DFT results

Q: What does DFT-r2SCAN give for sinoite (Si₂N₂O) (remark: without LO-TO splitting)?
A: The ω_max(Γ) is 1086 cm-1.

Q: What does SCAN+rVV10 give for Ba2ScAgO4 in P4/mmm?
A: The orientationally averaged effective hole mass (harmonic average) is 0.894 m₀.

Task: estimate the DFT (LDA) result for orthorhombic Y₂InGaN₄ in #38.
Answer: formation energy from the elements -0.96 eV atom⁻¹

Q: What does DFT-r2SCAN give for wolframite InTaO₄ in #13 ((001)-plane biaxial strain: +1%) (remark: without LO-TO splitting)?
A: The ω_max(Γ) is 808 cm-1.
Measurements on unstrained InTaO4 (P2/c) find a highest zone-centre phonon of 829 cm⁻¹ (powder, Raman scattering).

Task: estimate the DFT (LDA) result for monoclinic Mg₂CdHgTe₄ in #6.
Answer: electron band mass 0.09 m₀

Task: estimate the DFT-r2SCAN result for tetragonal Nb₈Ag in #139 ((001)-plane biaxial strain: +1%) (remark: without LO-TO splitting).
Answer: ω_max(Γ) 222 cm-1

Task: estimate the DFT-r2SCAN result for tetragonal Nb₂RhSi₂ in #127.
Answer: formation energy from the elements -0.73 eV atom⁻¹

Q: What does DFT-r2SCAN give for tetragonal Rb₂CdGeS₄ in #82 (remark: without LO-TO splitting)?
A: The ω_max(Γ) is 380 cm-1.

Task: estimate the DFT-r2SCAN result for rhombohedral Ga₃AlAs₃Bi in #160.
Answer: ρ 5.577 g/cm³, avg. NN distance rNN 2.486 angstrom, a-axis lattice constant 4.124 angstrom, lattice parameter c 40.63 angstrom and average of the 4 shortest interatomic distances from the Bi site 2.659 angstrom

Q: What does PET-OMat-S (machine-learned potential) give for rhombohedral Cr₃Bi₂ in #166?
A: The volume is 18.8 Å³/atom.

Task: estimate the DFT-r2SCAN result for C54-TiSi₂ ((100)-plane biaxial strain: +0.8%).
Answer: electron-phonon mass enhancement parameter λ 0.311 and electronic MFP λe (T = 300 K) 11.33 nm

Task: estimate the DFT-PBEsol result for monoclinic MgCd₂PbSSe₃ in #6.
Answer: static dielectric constant κ 12.5

Task: estimate the DFT-PBEsol result for trigonal BaLaCu₂Ge₂ in #164.
Answer: bulk modulus B0 66 GPa

Q: What does HISS+SOC give for triclinic CsH₂N in #1?
A: The calculated smallest valence-to-conduction band gap at the same k-point is 3.895 eV.

Task: estimate the optB86b-vdW result for orthorhombic V₅Pd in #65.
Answer: D(E) averaged from about 0.2 eV below to about 0.2 eV above EF 0.928 states/eV per atom

Task: estimate the DFT-HSE06 result for SbB3P2As2 in P3m1 (remark: without LO-TO splitting).
Answer: ω_max(Γ) 801 cm-1

Task: estimate the DFT-r2SCAN result for orthorhombic RbLiH₂I₄ in #23.
Answer: ρ 3.590 g/cm³, avg. NN distance rNN 2.266 angstrom, a-axis lattice constant 6.746 angstrom, lattice parameter b 8.758 angstrom, lattice parameter c 9.427 angstrom and average of the 4 shortest interatomic distances from the Li site 2.820 angstrom

Task: estimate the DFT-r2SCAN result for tetragonal Cu₂GaBS₄ in #82.
Answer: shear modulus (VRH average) 50.03 GPa, Young's modulus E in the Hill approximation 129.1 GPa, highest zone-center phonon frequency of the computed cell 599.6 cm-1, enthalpy of mixing ΔH_mix from the I4̄2d end members CuBS₂ and CuGaS₂ 9.095 meV atom⁻¹, Hill-averaged Poisson ratio 0.290 and longitudinal wave velocity of the polycrystalline aggregate 6.282 km/s

Task: estimate the DFT-PBEsol result for rhombohedral Lu₂BiTe in #166.
Answer: ΘD (elastic) 201.7 K

Task: estimate the PET-OMAD-S (machine-learned potential) result for rhombohedral MgInCu₃Ag in #160 (remark: without LO-TO splitting).
Answer: ω_max(Γ) 290 cm-1

Q: What does vdW-DF-C09 give for AuSbSn in P4/nmm?
A: The D(E) averaged from about 0.2 eV below to about 0.2 eV above EF is 0.405 states/eV per atom.

Q: What does PBEsol+D3(BJ) give for tetragonal Ga₂S₅ in #87?
A: The electron band mass is 0.30 m₀.

Q: What does DFT-r2SCAN give for tetragonal W₃Rh₂Pt in #123?
A: The calculated energy gap is 0.00 eV.

Task: estimate the PET-MAD-S 1.6 (machine-learned potential) result for FrKF2 in R-3m (-3.6% biaxial strain in the (0001) plane).
Answer: volume 23.8 Å³/atom